{"formula": "Zr4NiGa", "sg": "P4/mcc, tetragonal", "case": "pressurized to 9 GPa", "xc": "r²SCAN", "lattice constant a [Å]": 6.491, "lattice constant c [Å]": 5.162, "density [g/cm³]": 7.533, "mean distance to the nearest neighbour [Å]": 2.668, "shortest distance from Ni to its first shell of neighbours [Å]": 2.581, "longest distance from Ni to its first shell of neighbours [Å]": 2.712}
{"formula": "MgLiP", "sg": "P4/nmm, tetragonal", "xc": "GGA-PBEsol", "density of states within about 0.2 eV of the Fermi level [states/eV per atom]": 0.077, "shear modulus (Hill average) [GPa]": 47.65, "Young's modulus (Hill average) [GPa]": 113.1, "elastic constant C11 [GPa]": 142.5, "elastic constant C12 [GPa]": 14.98, "elastic constant C13 [GPa]": 28.29}
{"formula": "Co2CuAl4", "sg": "R-3m", "xc": "r²SCAN", "density of states within about 0.2 eV of the Fermi level [states/eV per atom]": 0.307}
{"formula": "Ga6PAs5", "sg": "C2, monoclinic", "case": "[100] axis strained uniaxially by +1%", "xc": "MVS", "hole mass (harmonic mean over directions) [m_e]": 0.225}
{"formula": "HfTiCSi", "sg": "R3m", "xc": "SevenNet-l3i5 (machine-learned potential)", "formation energy [eV/atom]": -0.83}
{"formula": "Hf6CoGa2", "sg": "P-62m, hexagonal", "case": "pressurized to 4 GPa", "xc": "r²SCAN", "lattice constant a [Å]": 7.638, "lattice constant c [Å]": 3.282, "density [g/cm³]": 12.71, "mean distance to the nearest neighbour [Å]": 2.702, "shortest distance from Co to its first shell of neighbours [Å]": 2.517, "longest distance from Co to its first shell of neighbours [Å]": 2.517}
{"formula": "Bi2S3", "sg": "P31c", "case": "+1.6% biaxial strain in the (0001) plane", "xc": "LDA", "calculated smallest direct gap [eV]": 0.960, "experimental value": "Bi2S3 (Pnma): smallest direct gap = 1.7 eV (electrodeposited film)"}
{"formula": "Li2NiBr5", "sg": "Cm, monoclinic", "xc": "GGA-PBEsol", "formation energy [eV/atom]": -1.02}
{"formula": "Ga3Al3N5As", "sg": "Pmm2, orthorhombic", "xc": "LDA", "remark": "doubtful: it includes the strain energy of another functional's geometry", "formation energy [eV/atom]": -1.08}
{"formula": "NaKSe", "sg": "Cmme, orthorhombic", "xc": "GGA-PBEsol", "calculated smallest direct gap [eV]": 1.105}
{"formula": "CoFe7", "sg": "Fm-3m, cubic", "case": "at the lattice parameters of CoCu7", "xc": "HSE", "magnetic moment [μB/atom]": 2.90}
{"formula": "Ir4CuPd3", "sg": "Fmm2, orthorhombic", "case": "at the lattice parameters of Ir4CuNi3", "xc": "LDA", "density of states within about 0.2 eV of the Fermi level [states/eV per atom]": 0.991}
{"formula": "InAl2N2As", "sg": "P3m1, trigonal", "xc": "GGA-PBEsol", "density of states within about 0.4 eV of the Fermi level [states/eV per atom]": 0.210}
{"formula": "ZnTiH6", "sg": "Fm-3m, cubic", "xc": "r²SCAN", "remark": "without LO-TO splitting", "highest zone-center phonon [cm-1]": 1896}
{"formula": "V3Ag", "sg": "Pm-3m, cubic", "case": "pressurized to 5 GPa", "xc": "r²SCAN", "density of states within about 0.2 eV of the Fermi level [states/eV per atom]": 1.598, "mean Fermi velocity [10⁵ m/s]": 2.465}
{"formula": "Sn7Pb6Si", "sg": "R3m, rhombohedral", "xc": "N12", "density of states within about 0.4 eV of the Fermi level [states/eV per atom]": 0.228}
{"formula": "Cd5Zn2Se7", "sg": "R3m, rhombohedral", "case": "ε_biax = +1% in the (0001) plane", "xc": "Stillinger-Weber (force field)", "volume [Å³/atom]": 26.5}
{"formula": "lutetium dicarbide (LuC2)", "sg": "C2/c, monoclinic", "case": "at the lattice parameters of GdC2", "xc": "GGA-PBEsol", "bulk modulus [GPa]": 60}
{"formula": "Pt4PdNi7", "sg": "P-1, triclinic", "xc": "GGA-PBEsol", "density of states within about 0.4 eV of the Fermi level [states/eV per atom]": 1.487, "spin polarisation near the Fermi level [%]": -47.84, "largest spin moment on one atom [μB]": 0.743}
{"formula": "Nb2SeS", "sg": "Cm", "case": "+1% biaxial strain in the (001) plane", "xc": "r²SCAN", "calculated band gap [eV]": 0.00}
{"formula": "CuBS2", "sg": "P2_1, monoclinic", "case": "[001] axis strained uniaxially by -0.75%", "xc": "DD-RSH-CAM", "calculated smallest direct gap [eV]": 2.514, "experimental value": "unstrained CuBS2 (I-42d): band gap = 3.61 eV (powder, UV-Vis diffuse reflectance)"}
{"formula": "SrPt2SnGe", "sg": "P4/nmm", "xc": "HSE", "density of states within about 0.2 eV of the Fermi level [states/eV per atom]": 0.370}
{"formula": "RhAuCu4", "sg": "Pmmm, orthorhombic", "xc": "PET-OMAD-S (machine-learned potential)", "bulk modulus [GPa]": 172}
{"formula": "Ta3Mo4", "sg": "I4/mmm, tetragonal", "xc": "PBEsol+DMFT", "largest lasting moment of a d shell in the paramagnet [μB]": 0.065, "largest instantaneous moment of a d shell [μB]": 1.740, "mass enhancement of the quasiparticles": 1.058}